Calculated properties

Within LDA, a sheet of BN (space group P-6m2) (3 layers) is found to have an IP of 6.04 eV.
Within PBEsol+D3, the (11-20) surface plane of Al<sub>2</sub>NP (space group P3m1) (t<sub>film</sub> = 6.9 Å) is found to have an IP of 5.31 eV.
A sheet of Sb2Se3 (space group Pnma) (1 layer) was studied in BLYP+D3, where its IP equals 5.18 eV. As measured, Sb2Se3 (orthorhombic, Pbnm setting, Pnma) has an ionisation energy of 5.13 eV ((100) face, XPS valence band edge and secondary electron cut-off).
Within LDA, a sheet of β-InSe (space group P63/mmc) (1 layer) is found to have an IP of 6.22 eV.